- La8Cu7MnO24 (space group Pm-3m): r2SCAN+U maximum atomic magnetic moment μ_max 2.71 μB, saturation magnetisation μ_0M_s 0.05 T, absolute spin polarisation at the Fermi level 94 %, energy of the lowest non-ferromagnetic order relative to the ferromagnetic state -10 meV per magnetic atom
- tetragonal CaEu₂Zn (space group P4/mmm): r2SCAN+rVV10 maximum atomic magnetic moment μ_max 6.95 μB, saturation magnetisation μ_0M_s 0.00 T, absolute spin polarisation at the Fermi level 0.00 %, energy of the lowest non-ferromagnetic order relative to the ferromagnetic state -50 meV per magnetic atom
- orthorhombic Dy₃Co₂In₂ (space group Cmmm): r2SCAN (remark: 4f moments left out) maximum atomic magnetic moment μ_max 1.48 μB, saturation magnetisation μ_0M_s 0.00 T, absolute spin polarisation at the Fermi level 0.00 %, energy of the lowest non-ferromagnetic order relative to the ferromagnetic state -201 meV per magnetic atom
- Li4CoH5 (space group I4/m): r2SCAN maximum atomic magnetic moment μ_max 1.44 μB, saturation magnetisation μ_0M_s 0.00 T, energy of the lowest non-ferromagnetic order relative to the ferromagnetic state -154 meV per magnetic atom
- hexagonal FeNb₄Se₈ (space group P6₃/mmc): r2SCAN maximum atomic magnetic moment μ_max 3.24 μB, saturation magnetisation μ_0M_s 0.14 T, absolute spin polarisation at the Fermi level 4 %, energy of the lowest non-ferromagnetic order relative to the ferromagnetic state 5 meV per magnetic atom
- triclinic Pb₁₅Zr₁₆VO₄₈ (space group P1): r2SCAN (remark: the magnetic order is undecided) maximum atomic magnetic moment μ_max 2.10 μB, saturation magnetisation μ_0M_s 0.03 T, energy of the lowest non-ferromagnetic order relative to the ferromagnetic state 0.0 meV per magnetic atom
- tetragonal Cr₄Re (space group I4/m): r2SCAN maximum atomic magnetic moment μ_max 2.00 μB, saturation magnetisation μ_0M_s 0.00 T, absolute spin polarisation at the Fermi level 0.00 %, energy of the lowest non-ferromagnetic order relative to the ferromagnetic state -159 meV per magnetic atom
- CaCo2As2 (space group I4/mmm): revTPSS (remark: the magnetic order is undecided) maximum atomic magnetic moment μ_max 0.66 μB, saturation magnetisation μ_0M_s 0.19 T, absolute spin polarisation at the Fermi level 20 %, energy of the lowest non-ferromagnetic order relative to the ferromagnetic state 4 meV per magnetic atom; vs observed: ordered moment 0.37 μB (for Co, 10 K, saturation magnetisation)